First-principles data

Formula  Space group  System  lab value  Functional  Result
TiHfSiGe  Pm  -  -  LDA  calculated E$_g$ 0.00 eV
SnS$_2$  -  2D slab, two monolayers in the same orientation, sulfur above sulfur  -  HSE06  calculated E$_g$ 2.33 eV
NiBr$_2$  -  2D slab, bilayer, 0° twist, Br over deeper-lying Br  -  LDA  magnetic moment per atom 0.67 μB/atom
NbS$_2$  -  2D slab, bilayer, 180° twist, S on top of S  -  PBE+D3(BJ)  cell parameter a 3.327 Å; mean NN distance 2.468 Å; thickness between the outermost atoms 9.447 Å; center-to-center interlayer distance 6.338 Å
ZnCdSeS  P$\bar{4}$m2  superlattice with a 4 + 4 repeat  Cd0.5Zn0.5S0.5Se0.5 (wurtzite, P63mc): band gap 2.45 eV (film, 300 K, optical transmission)  HSE06@PBE  calculated E$_g$ 1.77 eV
HfWC  P3m1  -  -  PBEsol  enthalpy of formation -0.47 eV/atom
WTe$_2$  -  2D slab, 2L, θ = 180°, Te atop W  -  LDA  ionization energy 4.91 eV
BiSbSe$_3$  -  2D slab  -  HSE06  calculated E$_g$ 1.21 eV